Computed values

Compound	Symmetry	System	Theory	Remark	Result	observed
In3GaAs2Sb2	P-4m2, no. 115	-	PET-OMAD-S (machine-learned potential)	-	lowest zone-center optical phonon frequency (negative if imaginary) 42.67 cm⁻¹	-
AgCuAs2S2	Pmn21, no. 31	-	PBE	-	mean density of states in a window of roughly ±0.4 eV centred on E_F 0.097 states/eV per atom	-
BiSbSe2Te	R3m, no. 160	-	PBE+D3(BJ)	without LO-TO splitting	maximum zone-center phonon frequency (no LO-TO splitting) 177 cm⁻¹	highest zone-centre phonon 186.6 cm⁻¹ (5 K, polarised Raman scattering)
GST-225 (Ge2Sb2Te5)	Cm, no. 8	+2% (001) biaxial strain, out-of-plane dimension fixed	PBE	-	average of the two in-plane principal stresses (tension taken as positive) 1.464 GPa	-
Hf2MnCo	I4mm, no. 107	-	PBEsol	-	ΔE_f -0.34 eV/atom	-
TiMg	P-6m2, no. 187	-	EAM (force field)	-	E − E(CuPt-type) 2.80 meV/atom	-
Na5PF2	P4/mmm, no. 123	P = 3 GPa	PBE+D3(BJ)	-	mean atomic volume 17.5 Å³ per atom	-
TaTi3Zn2Si2	Cmcm	-	PBE	doubtful: it includes the strain energy of another functional's geometry	ΔE_f -0.35 eV/atom	-
tetragonal zircon bismuth orthovanadate	-	-2.4% [110] uniaxial strain	SevenNet-0 (machine-learned potential)	-	mean atomic volume 14.8 Å³ per atom	unstrained BiVO4 (I41/amd): volume 14.63 Å³/atom (diffraction)
InTe	P-6m2	-	PBE+D3(BJ)	-	mean atomic volume 35.2 Å³ per atom	InTe (Fm-3m): volume 29.22 Å³/atom (diffraction)
LiMg	P4/mmm, no. 123	fixed LiBi cell	vdW-DF	-	elastic stiffness coefficient c44 17.70 GPa	-
CaBi2	Cmcm, no. 63	-	PET-OMat-S (machine-learned potential)	-	ΔE_f -0.51 eV/atom	-
NaLiH2	P4/mmm, no. 123	ε_biax = -2% in the (001) plane	PET-OMAD-S+D3(BJ) (machine-learned potential)	-	mean atomic volume 9.9 Å³ per atom	-
HfSnGeSiO8	P-1, no. 2	-	LAK	doubtful: it includes the strain energy of another functional's geometry	ΔE_f -2.54 eV/atom	-
ErSi2	P6/mmm	-	PBEsol	-	computed energy band gap 0.00 eV	-
Hf3SnO8	Amm2, no. 38	-	SevenNet-l3i5 (machine-learned potential)	-	mean atomic volume 11.5 Å³ per atom	-
Mo3SnSe8	P-6m2, no. 187	-	r2SCAN+rVV10	-	ΔE_f -0.52 eV/atom	-
HfZr2TiO8	I-42m, no. 121	-1.5% [100] uniaxial strain	r²SCAN	-	hole eff. mass (directional harmonic avg.) 1.656 m_0; energy difference ΔE with respect to the unstrained lattice 2.860 meV/atom; tension-positive uniaxial stress -5.302 GPa	-
InAlPSb	R3m, no. 160	ε_biax = +1.2% in the (0001) plane	PBEsol	-	lattice strain Δd/d_0 of the (0001) planes -0.682 %	-
In3GaSe3S	P3m1, no. 156	ε_biax = -3% in the (0001) plane	PET-OMat-S+D3(BJ) (machine-learned potential)	without LO-TO splitting	maximum zone-center phonon frequency (no LO-TO splitting) 293 cm⁻¹	-
rutile tellurium(IV) oxide	-	-	PW91	-	mean density of states in a window of roughly ±0.2 eV centred on E_F 0.042 states/eV per atom	-
Cd3Pr	R-3m, no. 166	ε_biax = -1% in the (0001) plane	PET-OMat-S (machine-learned potential)	-	energy difference ΔE with respect to the unstrained lattice 1.329 meV/atom; average of the two in-plane principal stresses (tension taken as positive) -0.848 GPa	-
V3Fe3Co2	P-4m2	-0.5% biaxial strain in the (001) plane	PBEsol	-	unit-cell parameter a 3.991 Å; c-axis length 5.671 Å; density 8.057 g/cm³; mean nearest-neighbor separation 2.427 Å; shortest Fe–X distance (X in the first shell) 2.417 Å; distance from iron to the furthest atom in its first coordination sphere 2.460 Å	-
CrSi2	P6422	-	PBE	-	ΔE_f -0.36 eV/atom	formation enthalpy -23 kcal/mol (298 K)
Pd4Co2Si3	Amm2, no. 38	-	PBEsol	-	ΔE_f -0.61 eV/atom	-
MoWTe4	-	ultrathin sheet	optB88-vdW	-	EA 3.33 eV	-
Sn2HfTiO6	Amm2, no. 38	-	r²SCAN	-	ΔE_f -2.62 eV/atom	-
Li2Mg4CoAu	R-3m, no. 166	+2.4% [0001] uniaxial strain, lateral dimensions fixed	PBEsol	-	mean nearest-neighbor separation 2.743 Å; shortest Li–X distance (X in the first shell) 2.734 Å; distance from lithium to the furthest atom in its first coordination sphere 3.229 Å	-
In4TeSeS2	P3m1, no. 156	-	PET-OMat-S+D3(BJ) (machine-learned potential)	-	ΔE_f -0.47 eV/atom	-
HfZr3O8	Cmmm	at 2 GPa	PBEsol	-	conduction-band effective mass 0.78 m_0	-
FeLa2BiO6	R-3, no. 148	-1.6% [1-100] uniaxial strain	PBEsol	-	maximum spin magnetic moment on a single atom 3.734 Bohr magnetons; energy difference ΔE with respect to the unstrained lattice 1.656 meV/atom; tension-positive uniaxial stress -2.244 GPa	-
Hg4ZnSe5	R3m, no. 160	+2% [0001] uniaxial strain, lateral dimensions fixed	PBEsol	-	mean nearest-neighbor separation 2.613 Å; shortest Zn–X distance (X in the first shell) 2.462 Å; distance from zinc to the furthest atom in its first coordination sphere 2.563 Å	-